Calculated properties

| formula | space group | functional | ΔEf [eV/atom] | measured |
|---|---|---|---|---|
| antifluorite magnesium silicide | - | PBE+D3 | -0.16 | formation enthalpy = -63.59 kJ/mol (cubic) |
| C15 Ir2Y | - | r2SCAN, corrected for spin-orbit coupling | -0.88 | formation enthalpy = -178.2 kJ/mol (powder, direct synthesis calorimetry at 1473 K) |
| FeB-type LaSi | Pnma | SCAN | -0.77 | formation enthalpy = -130 kJ/mol (298 K) |
| Ru4EuSb12 | Im-3 | PBEsol | -0.33 | - |
| B2 RhGd | - | r2SCAN+D4 | -0.77 | formation enthalpy = -144.8 kJ/mol (powder, direct synthesis calorimetry) |
| trirutile cobalt tantalate | - | revPBE | -2.22 | - |
| hexagonal rhenium diboride | - | BEEF-vdW | -0.42 | - |
| AuBe5-type Ni5Zr | F-43m | rVV10 | -0.33 | formation enthalpy = -210 kJ/mol, or -0.362 eV per atom |
| Ba5Nb4O15 | P-3m1 | revTPSS | -2.97 | - |
| half-Heusler LuPtBi | F-43m | AM05 | -0.95 | - |
| RbPSe6 | Pca21 | PBEsol | -0.33 | - |
| Ag3CuS2 | I41/amd | r2SCAN | -0.12 | - |
| rock-salt strontium sulfide | - | OFR2 | -2.28 | formation enthalpy = -468.6 kJ/mol (B1, 298 K) |
| aluminum iodide (AlI3) | P21/c | MACE-MPA-0 (a learned potential that was trained on PBE), at its own relaxed structure and not DFT's | -0.68 | formation enthalpy = -309 kJ/mol (298 K) |
| CsIO3 | R3m | r2SCAN | -1.02 | CsIO3 (phase not stated): formation enthalpy = -526.3 kJ/mol, or -1.091 eV/atom (298 K) |
| haydeeite (Cu3MgO6H6Cl2) | - | vdW-DF2 | -1.17 | - |